First-principles data

Sc$_{2}$BN$_{3}$ [I4/mmm] by PBE => crystal density 3.646 g/cc, nearest-neighbor distance averaged over all atoms 1.662 Å, a-axis length 3.375 Å, lattice parameter c 11.41 Å, average of the 6 shortest interatomic distances from the B site 2.088 Å
β-Mg$_{3}$As$_{2}$ by PBE => atomic volume 21.6 Å³ per atom; vs measured: Mg3As2 (Pn-3m): volume 22.70 Å³/atom (diffraction)
ZrO$_{2}$ [P4$_{2}$/nmc] by PET-OMat-S+D3(BJ) (machine-learned potential) (remark: without LO-TO splitting) => highest optical phonon frequency at Γ 635 cm⁻¹; vs measured: highest zone-centre phonon 648 cm⁻¹ (tetragonal, powder, Raman spectroscopy)
MoHfP$_{2}$ [P-3m1] by r2SCAN => DOS within ~0.2 eV of E$_{F}$ 0.387 states/eV per atom
In$_{3}$Al$_{2}$As$_{2}$Sb$_{3}$ [Imm2], -2% [001] uniaxial strain by PBE => energy relative to the unstrained structure 1.718 meV atom⁻¹, uniaxial normal stress (compression negative) -0.861 GPa
TiVSi$_{4}$ [Amm2], under biaxial strain of +3.6% in the (001) plane, other dimensions fixed by PBEsol => computed band-gap energy 0.00 eV
CoSb [P6$_{3}$/mmc], at the lattice parameters of CoAs by r2SCAN => computed band-gap energy 0.00 eV
Co$_{3}$IrSi$_{8}$ [C2/m] by PET-OMat-S (machine-learned potential) => atomic volume 13.6 Å³ per atom
Na$_{3}$MnCPO$_{7}$ [P2$_{1}$/m], -1% [001] uniaxial strain by PBEsol => atomic volume 11.9 Å³ per atom; vs measured: unstrained Na3MnCPO7 (P21/m): volume 12.04 Å³/atom (diffraction)
MgHfNb$_{2}$ [Pmm2], under an applied pressure of 8 GPa by rSCAN => computed band-gap energy 0.00 eV
cubic BN, -2.4% [110] uniaxial strain by r2SCAN => frequency of the lowest Γ-point optical mode (negative values denote imaginary frequencies) 1037 cm⁻¹, average ε$_{∞}$ 4.444; vs measured: unstrained BN (zincblende, F-43m): electronic permittivity 4.5
Ca$_{2}$ZrRuO$_{6}$ [C2/m] by WC (remark: doubtful: it includes the strain energy of another functional's geometry) => formation energy -2.80 eV/atom
ZnS [P6$_{3}$mc], +1.6% (0001) biaxial strain by PBEsol => effective mass of electrons 0.16 m0; vs measured: unstrained ZnS (hexagonal (C6v)): electron mass 0.28 m_e (single crystal)
Ba$_{2}$SrTi$_{3}$O$_{9}$ [Pm], +0.8% (001) biaxial strain by PBE => atomic volume 13.2 Å³ per atom
Pb$_{2}$SSe [R-3m], -1.5% strain along [1-100], no Poisson relaxation by PBE => frequency of the lowest Γ-point optical mode (negative values denote imaginary frequencies) 40.45 cm⁻¹
Cd$_{2}$TeSe [Cm], -3% [010] uniaxial strain by r2SCAN => a-axis length 16.73 Å, unit-cell parameter b 4.366 Å, lattice parameter c 7.860 Å, crystal density 5.652 g/cc, nearest-neighbor distance averaged over all atoms 2.703 Å, smallest first-neighbour distance of cadmium 2.662 Å
Ca$_{3}$SnI$_{8}$ [P3m1] by LDA (remark: doubtful: it includes the strain energy of another functional's geometry) => formation energy -1.71 eV/atom
cubic CsCaBr$_{3}$ by PBEsol0 => computed min. direct gap 6.396 eV
Ge7Si [Amm2], +6.75% shear strain between [001] and [100] by PET-OMAD-S (machine-learned potential) => frequency of the lowest Γ-point optical mode (negative values denote imaginary frequencies) 54.89 cm⁻¹
Mg$_{16}$GdGa$_{12}$ [I-43m] by PBE+U => a-axis length 10.52 Å
CoAg [P3m1], -0.5% (0001) biaxial strain by SevenNet-l3i5 (machine-learned potential) => energy relative to the unstrained structure 0.606 meV atom⁻¹, ⟨σ$_{∥}$⟩ (tension positive) -1.359 GPa
Pb$_{2}$SnTiO$_{6}$ [P4/mmm] by PBEsol (remark: doubtful) => crystal density 8.774 g/cc
Li9Ge4 [P63/mmc] by PBE => DOS within ~0.4 eV of E$_{F}$ 0.205 states/eV per atom, polycrystalline shear modulus in the Voigt-Reuss-Hill approximation 25.21 GPa, E$_{Hill}$ 60.69 GPa, single-crystal elastic constant C11 72.83 GPa, single-crystal elastic constant C12 30.86 GPa, single-crystal elastic constant C13 -2.69 GPa
ZrTaNbN3 [Imm2], -1.2% biaxial strain in the (001) plane by LDA => computed band-gap energy 0.00 eV
CaMgOS [R3m], at 5 GPa by PBEsol => computed band-gap energy 2.21 eV
CsLiWO$_{4}$ [I-4] by LDA => atomic volume 19.0 Å³ per atom
ZnAl$_{2}$Se$_{4}$ [Ama2] by PET-OMAD-S (machine-learned potential) => formation energy -0.78 eV/atom
Au$_{3}$TaS$_{2}$Te$_{2}$ [Cmm2], -1.6% (010) biaxial strain by MACE-MPA-0 (machine-learned potential) => energy relative to the unstrained structure 1.791 meV atom⁻¹, ⟨σ$_{∥}$⟩ (tension positive) -0.662 GPa
Mo$_{6}$IrPt [Pm-3] by PW91 => DOS within ~0.2 eV of E$_{F}$ 1.212 states/eV per atom
Ti$_{2}$SSe$_{3}$, two-dimensional structure, -0.75% in-plane uniaxial strain perpendicular to the shortest lattice vector by PBE (remark: doubtful) => DOS within ~0.2 eV of E$_{F}$ 0.259 states/eV per atom
InGaSe$_{3}$ [R-3c], at the lattice parameters of InAlSe$_{3}$ by PBE => nearest-neighbor distance averaged over all atoms 2.578 Å, average of the 6 shortest interatomic distances from the Ga site 2.588 Å
SnSiO4 [F-43m] by B3LYP => computed min. direct gap 5.032 eV